DFT results

Calculations on beta-HfMo2O8 with PBEsol (remark: without LO-TO splitting) yield a highest zone-center phonon of 1004 cm⁻¹.
Calculations on Nb2Ni3RhAl6 in I4mm (at 5 GPa) with HSE06 yield a density of states within about 0.4 eV of the Fermi level of 0.349 states/eV per atom.
Calculations on ordered CuAlSe0.5S1.5 in C2, monoclinic (-1% uniaxial strain parallel to [010]) with HSE06 yield a lattice constant a of 11.93 Å, a lattice constant b of 5.352 Å, a lattice constant c of 5.439 Å, a density of 3.814 g/cm³, a mean distance to the nearest neighbour of 2.295 Å and a shortest distance from Se to its first shell of neighbours of 2.379 Å.
With SCAN+rVV10, we obtain for Ca2HP in P-3m1, trigonal a volume of 24 Å³ per atom.
With PBEsol, we obtain for Ga2S2Se in Cc, monoclinic (-1% biaxial strain parallel to (001)) a volume of 22 Å³ per atom.
With OFR2, we obtain for GaLaNY2 in P4/mmm, tetragonal a formation energy of -1.0 eV per atom.
With LDA+U, we obtain for Zn2SiO4 in I-42m (-0.5% uniaxial strain along [001]) a volume of 11 Å³ per atom. In experiments on unstrained Zn2SiO4 (R-3), the volume is 12.46 Å³/atom (diffraction).
With MS2, we obtain for half-Heusler AsHfRh in F-43m, cubic a formation energy of -1.0 eV per atom.